{"formula": "trigonal MgZn5O6 (magnesium zinc oxide)", "sg": "P3m1, No. 156", "case": "under uniaxial strain of -2% in the [1-100] direction", "xc": "r2SCAN", "total energy per atom referenced to zero strain [meV atom⁻¹]": 1.824, "uniaxial stress (tension positive) [GPa]": -2.433}
{"formula": "tetragonal SnSiO4", "sg": "I41/a, No. 88", "xc": "HSE06@PBE", "calculated bandgap [eV]": 3.4}
{"formula": "rhombohedral PbZnSe2 (lead zinc selenide)", "sg": "R-3m, No. 166", "case": "lattice parameters set to PbCdSe2 values", "xc": "PBEsol", "DOS near E_F (about ±0.2 eV) [states/eV per atom]": 0.036, "C11 [GPa]": 52.99, "C12 [GPa]": 42.19, "C13 [GPa]": 28.08, "C33 [GPa]": 75.36, "C44 [GPa]": 14.89}
{"formula": "trigonal TiPb2S4Se2", "sg": "P-3m1, No. 164", "xc": "LDA", "calculated bandgap [eV]": 0.0}
{"formula": "trigonal GaAl intermetallic", "sg": "P-3m1, No. 164", "case": "+2.4% equibiaxial strain in (0001)", "xc": "PET-MAD-S 1.6 (machine-learned potential)", "total energy per atom referenced to zero strain [meV atom⁻¹]": 4.139, "avg. in-plane stress (+ = tension) [GPa]": 1.560}
{"formula": "monoclinic Ca2VN3 (calcium vanadium nitride)", "sg": "C2/c, No. 15", "case": "at 6 gigapascals", "xc": "PBEsol", "total (electronic + ionic) dielectric constant": 16}
{"formula": "monoclinic Pb3CdSe4 (lead cadmium selenide)", "sg": "C2/m, No. 12", "case": "+3% equibiaxial strain in (100)", "xc": "rSCAN", "cell volume per atom [Å³ per atom]": 28}
{"formula": "Ta2WMoS8", "sg": "Cm", "case": "+2.4% biaxial strain in the (001) plane", "xc": "r²SCAN+D3(BJ)", "lattice constant a [angstrom]": 25.65, "unit-cell edge length b [angstrom]": 3.330, "unit-cell parameter c [angstrom]": 5.607, "ρ [g cm⁻³]": 6.424, "average nearest-neighbor distance [angstrom]": 2.425, "shortest W nearest-neighbour distance [angstrom]": 2.404}
{"formula": "Ag", "sg": "Fm-3m", "xc": "revPBE", "cell volume per atom [Å³ per atom]": 19, "observed": "volume = 16.87 Å³/atom (diffraction)"}
{"formula": "K2Na3I5", "sg": "I4/mmm", "xc": "PBEsol", "cell volume per atom [Å³ per atom]": 37}
{"formula": "monoclinic Sc3Ga2AlN6 (scandium gallium aluminum nitride)", "sg": "Cm, No. 8", "xc": "r2SCAN", "reciprocal of the direction-averaged inverse hole effective mass [m0]": 0.852}
{"formula": "tetragonal MgHgS2 (magnesium mercury sulfide)", "sg": "P-4m2, No. 115", "case": "-1.2% equibiaxial strain in (001)", "xc": "HSE06@PBE", "calculated bandgap [eV]": 2.1}
{"formula": "orthorhombic Pb7SnS4Se4", "sg": "Cmmm, No. 65", "case": "(100) in-plane biaxial strain of -1.5%, no out-of-plane cell relaxation", "xc": "PBE0", "calculated bandgap [eV]": 0.0}
{"formula": "BiNbO4", "sg": "Cmmm", "xc": "HSEsol", "calculated bandgap [eV]": 2.3, "observed": "BiNbO4 (phase not stated): band gap = 2.6 eV"}
{"formula": "monoclinic TaMo3N4 (tantalum molybdenum nitride)", "sg": "P2/m, No. 10", "xc": "PET-MAD-S 1.6 (machine-learned potential)", "wavenumber of the lowest-lying optical phonon at the Brillouin zone centre (negative if imaginary) [cm-1]": -211.5}
{"formula": "cubic SrTiO3", "sg": "Pm-3m", "xc": "LDA", "cell volume per atom [Å³ per atom]": 11, "observed": "volume = 11.85 Å³/atom (diffraction)"}